Simulation summary

With DFT (PBEsol), we obtain for Ru3Cu4 in R3m a DOS within ~0.2 eV of EF of 0.910 states/eV per atom.

Calculations on Co3RuAg6Cu6 in Pm (+1% uniaxial strain along [100]) with DFT (PBEsol) yield a longest Ag–X distance (X = first-shell neighbor) of 2.812 angstrom and an average transverse strain of -0.330 %.

With DFT (PBEsol), we obtain for Fe2NiRh5 in I4/mmm, No. 139 a magnetization M of 0.0 μB per atom.

Calculations on Ta4V5 in I4/mmm, No. 139 with PET-OMAD-S (machine-learned potential) (remark: without LO-TO splitting) yield a highest-frequency Γ mode without LO–TO splitting of 251 1/cm.

With PET-MAD-S 1.6 (machine-learned potential), we obtain for Ag3InAl2Se6 in I-4 (at 2 GPa) an atomic volume of 25 Å³ per atom.

With DFT (PBEsol), we obtain for Al2InNP2 in P3m1, No. 156 an atomic volume of 18 Å³ per atom.

With hybrid DFT (HSE06), we obtain for La3Ir7Pd2 in R-3m a ΔEf of -0.6 eV atom⁻¹.

With SCAN+rVV10, we obtain for BaP2Zr in R-3m, No. 166 an atomic volume of 25 Å³ per atom.

Calculations on tantalum monophosphide in Cmcm, No. 63 (+2% (001) biaxial strain) with DFT (r2SCAN) yield an atomic volume of 16 Å³ per atom.

Calculations on Cu3In4Sn in P4mm, No. 99 with DFT (r2SCAN) yield a ΔEf of 0.1 eV atom⁻¹.

Calculations on Au2BaMg2 in I4/mmm, No. 139 (-0.75% [001] uniaxial strain) with DFT (PBEsol) yield an atomic volume of 24 Å³ per atom.

With hybrid DFT (HSE06), we obtain for AsW in Cmcm, No. 63 (+3% (001) biaxial strain) a DOS within ~0.4 eV of EF of 0.402 states/eV per atom, a strain energy of 26.41 meV atom⁻¹ and a mean in-plane stress σ∥ (positive = tensile) of 7.953 GPa.

Calculations on AgNb3Ru4 in I4/mmm, No. 139 with PET-OMat-S (machine-learned potential) yield an atomic volume of 16 Å³ per atom.

Calculations on ordered LiCdP0.5Sb0.5 in R3m, No. 160 with DFT (PBEsol) (remark: without LO-TO splitting) yield a highest-frequency Γ mode without LO–TO splitting of 311 1/cm.

Calculations on TaPt2 in Fd-3m (on the lattice of TaCo2) with OFR2 yield a DOS within ~0.2 eV of EF of 0.662 states/eV per atom.

With rigid-ion Morse (force field), we obtain for rutile stannic oxide a total-energy difference E − E_Fd-3m of -516.8 meV atom⁻¹.

Calculations on Be2Cd3Se4Te in R3m, No. 160 (+3% [0001] uniaxial strain) with DFT (r2SCAN) yield a strain energy of 6.681 meV atom⁻¹ and a σ (uniaxial, tension positive) of 2.874 GPa.

Calculations on AlPd3 in I4/mmm, No. 139 with hybrid DFT (HSE06) (remark: doubtful: it includes the strain energy of another functional's geometry) yield a ΔEf of -0.8 eV atom⁻¹.

With r2SCAN-L, we obtain for InS2Sb in R3m, No. 160 (+0.75% (0001) biaxial strain) a theoretical band gap of 0.7 eV.

With DFT (PBEsol), we obtain for Al2CoCu2 in I4/mmm, No. 139 an atomic volume of 12 Å³ per atom.

With DFT (PBEsol), we obtain for PSr in P63/mmc, No. 194 (initial structure: wurtzite) an atomic volume of 35 Å³ per atom. In experiments on PSr (P-62m), the volume is 28.14 Å³/atom (diffraction).

With MGGAC, we obtain for selenium monosulfide in P1, No. 1 a theoretical band gap of 2.5 eV.

Calculations on Co8Mn3FeGa4 in Pm-3m with DFT (r2SCAN) yield a theoretical band gap of 0.0 eV.

Calculations on Sc3CoIn in P63/mmc with WC yield a DOS within ~0.2 eV of EF of 0.976 states/eV per atom.

Calculations on AsGaHNa in P63mc, No. 186 with DFT (r2SCAN) yield an electron band mass of 0.11 m_e.

With DFT (PBEsol), we obtain for FeRu5Si4 in P4/mmm, No. 123 (remark: not the ground state) a B0 of 267 GPa.

With hybrid DFT (HSE06), we obtain for AlBGa3Sb5 in R3m, No. 160 (+2% (0001) biaxial strain) an atomic volume of 28 Å³ per atom.

With PET-OMat-S+D3(BJ) (machine-learned potential), we obtain for zirconium silicon sulfide in P4/nmm, No. 129 (-2% (110) biaxial strain) a strain energy of 14.15 meV atom⁻¹ and a mean in-plane stress σ∥ (positive = tensile) of -7.270 GPa.

Calculations on GaB2As3 in P63mc (-0.5% biaxial strain in the (0001) plane) with PET-OMat-S (machine-learned potential) yield an atomic volume of 17 Å³ per atom.

Calculations on Ti2ZnRh5 in I4/mmm with DFT (PBEsol) yield an atomic volume of 14 Å³ per atom.

With DFT (r2SCAN), we obtain for As2Ni4P2PdRh3 in P1, No. 1 a ΔEf of -0.5 eV atom⁻¹.

With GFN1-xTB (tight binding), we obtain for Ge6SiC in P3m1 (-3.6% biaxial strain in the (0001) plane, other dimensions held) a theoretical band gap of 0.0 eV.